DFT results

GGA-PBE gives Al3AsSb2 (P3m1) (+1.5% biaxial strain in the (11-20) plane) a lattice constant a of 4.333 Å, a lattice constant c of 10.67 Å, a density of 3.869 g/cm³, a mean distance to the nearest neighbour of 2.603 Å, a shortest distance from Sb to its first shell of neighbours of 2.667 Å and a longest distance from Sb to its first shell of neighbours of 2.722 Å.
PBE+D3(BJ) predicts that STeW (P-6m2, no. 187) has a lattice constant a of 3.312 Å, a lattice constant c of 12.97 Å, a density of 9.258 g/cm³, a mean distance to the nearest neighbour of 2.572 Å, a shortest distance from Te to its first shell of neighbours of 2.701 Å and a longest distance from Te to its first shell of neighbours of 2.701 Å.
GGA-PBEsol gives AgRu₂Ta (Fm-3m, no. 225) (at 10 GPa) a lattice constant a of 6.149 Å, a density of 14.02 g/cm³, a mean distance to the nearest neighbour of 2.663 Å, a shortest distance from Ta to its first shell of neighbours of 2.663 Å, a longest distance from Ta to its first shell of neighbours of 2.663 Å and a change in volume of -3.646 %.
GGA-PBEsol predicts that HfSi₄TiZr₂ (Pm, no. 6) (+0.8% biaxial strain in the (100) plane) has a lattice constant a of 5.174 Å, a lattice constant b of 3.765 Å, a lattice constant c of 6.865 Å, a density of 6.472 g/cm³, a mean distance to the nearest neighbour of 2.563 Å and a shortest distance from Zr to its first shell of neighbours of 2.685 Å.
GGA-PBE gives half-Heusler BiPtY (-1% uniaxial strain along [111]) a lattice constant a of 6.737 Å, a density of 10.71 g/cm³, a mean distance to the nearest neighbour of 2.900 Å, a shortest distance from Y to its first shell of neighbours of 2.900 Å, a longest distance from Y to its first shell of neighbours of 2.923 Å and a mean transverse strain of 0.306 %. Experiment gives unstrained BiPtY (half-Heusler (MgAgAs type), F-43m) a = 6.64 Å (single crystal, X-ray diffraction).
PBE+U predicts that Sr4NdMn5O15 (C2/m) has a lattice constant a of 16.46 Å, a lattice constant b of 5.476 Å, a lattice constant c of 6.706 Å and a β of the conventional cell of 105.9 °.
r²SCAN predicts that Ge₇Mo₄Si (Pm, no. 6) (+4.5% biaxial strain in the (001) plane) has a lattice constant a of 6.604 Å, a lattice constant b of 3.595 Å, a lattice constant c of 8.390 Å, a density of 7.672 g/cm³, a mean distance to the nearest neighbour of 2.622 Å and a shortest distance from Mo to its first shell of neighbours of 2.544 Å.
LDA gives Mn2P2O7 (P21/c) (+1.6% biaxial strain in the (001) plane) (remark: not the ground state) a lattice constant a of 4.576 Å, a lattice constant b of 10.28 Å, a lattice constant c of 5.198 Å, a density of 3.886 g/cm³, a mean distance to the nearest neighbour of 1.632 Å and a shortest distance from Mn to its first shell of neighbours of 2.076 Å. In the lab, unstrained Mn2P2O7 (C2/m) shows a density of 3.707 g/cm³ (298 K).
r²SCAN predicts that Au₃K₂ (Immm, no. 71) (+3.6% biaxial strain in the (001) plane) has a lattice constant a of 5.081 Å, a lattice constant b of 5.697 Å, a lattice constant c of 9.781 Å, a density of 7.849 g/cm³, a mean distance to the nearest neighbour of 3.045 Å and a shortest distance from K to its first shell of neighbours of 3.335 Å. In the lab, Au3K2 (Immm) shows a = 4.875, b = 5.545, c = 10.004 Å (diffraction, on the paper's own axes).
PBE+D3(BJ) predicts that Br₃Cl₅Zr₂ (P1, no. 1) (+2% biaxial strain in the (001) plane) has a lattice constant a of 6.435 Å, a lattice constant b of 6.621 Å, a lattice constant c of 7.505 Å, a density of 3.283 g/cm³, a mean distance to the nearest neighbour of 2.448 Å and a shortest distance from Zr to its first shell of neighbours of 2.329 Å.
GGA-PBE gives H₂MgMoO₅ (P-1, no. 2) (-1% uniaxial strain along [001]) a lattice constant a of 5.749 Å, a lattice constant b of 5.880 Å, a lattice constant c of 6.928 Å, a density of 3.070 g/cm³, a mean distance to the nearest neighbour of 1.539 Å and a shortest distance from Mg to its first shell of neighbours of 2.045 Å. Measurements on H2MgMoO5 (P-1) find a = 5.662, b = 5.861, c = 6.869 Å (diffraction, on the paper's own axes).
GGA-PBE gives CrF₁₂IrK₆ (R-3m, no. 166) a lattice constant a of 6.321 Å, a lattice constant c of 31.07 Å, a density of 3.275 g/cm³, a mean distance to the nearest neighbour of 2.267 Å, a shortest distance from Cr to its first shell of neighbours of 1.930 Å and a longest distance from Cr to its first shell of neighbours of 1.930 Å.
GGA-PBEsol gives LiMg₂Mn₃O₈ (R3m, no. 160) (at 10 GPa) a lattice constant a of 5.627 Å, a lattice constant c of 14.20 Å, a density of 4.459 g/cm³, a mean distance to the nearest neighbour of 1.890 Å, a shortest distance from Mn to its first shell of neighbours of 1.874 Å and a longest distance from Mn to its first shell of neighbours of 1.934 Å.
GGA-PBE gives Ag₂Cd (Immm, no. 71) (+1.2% biaxial strain in the (001) plane) a lattice constant a of 3.084 Å, a lattice constant b of 4.192 Å, a lattice constant c of 8.867 Å, a density of 9.507 g/cm³, a mean distance to the nearest neighbour of 2.946 Å and a shortest distance from Cd to its first shell of neighbours of 2.946 Å.
PBE+U gives FeLi₂MnO₄ (C2/c, no. 15) a lattice constant a of 8.290 Å, a lattice constant b of 8.232 Å, a lattice constant c of 6.034 Å and a β of the conventional cell of 132.6 °.
GGA-PBE gives Hg2BiBr (R-3m) (at 2 GPa) a lattice constant a of 4.307 Å, a density of 9.731 g/cm³, a mean distance to the nearest neighbour of 3.058 Å, a shortest distance from Hg to its first shell of neighbours of 3.025 Å, a longest distance from Hg to its first shell of neighbours of 3.155 Å and a change in volume of -5.927 %.